Simulation summary

rhombohedral NaCsClI (R3m) was studied in GGA-PBE (remark: doubtful), where its directionally averaged hole effective mass (harmonic mean) equals 1.305 m₀.
Within revPBE+D3(BJ), rhombohedral As₈Te₉ (R3̄m) (remark: doubtful: it includes the strain energy of another functional's geometry) is found to have a formation energy per atom of 0.00 eV per atom.
Within PET-OMat-S (machine-learned potential), rhombohedral Cr₄TiC₅ (R3̄m) is found to have a formation energy per atom of -0.08 eV per atom.
cubic FePt (Pm3̄m) was studied in r²SCAN (remark: not the ground state), where its density of states N(E) averaged over approximately EF ± 0.2 eV equals 1.088 states/eV per atom, its mean Fermi velocity ⟨vF⟩ equals 3.846 10⁵ m/s, its spin polarisation of the electronic states near the Fermi level equals -73.00 % and its highest spin moment of any atom equals 3.202 μ_B. Experiment gives FePt (P4/mmm) an ordered moment of 2.8 μB (for Fe).
Within GGA-PBEsol, TaWSi4 (C2/m) is found to have a computed band gap of 0.00 eV.
Within GGA-PBEsol, trigonal Zn₂CdMgS₄ (P3m1) is found to have an average volume per atom of 21.4 Å³ per atom.
Within GGA-PBEsol, pyrargyrite Ag3SbS3 (R3c) (-2.4% biaxial strain in the (0001) plane, other dimensions held) is found to have a computed Eg (direct) of 0.655 eV.
2H-GeC was studied in GGA-PBE, where its computed Eg (direct) equals 2.751 eV.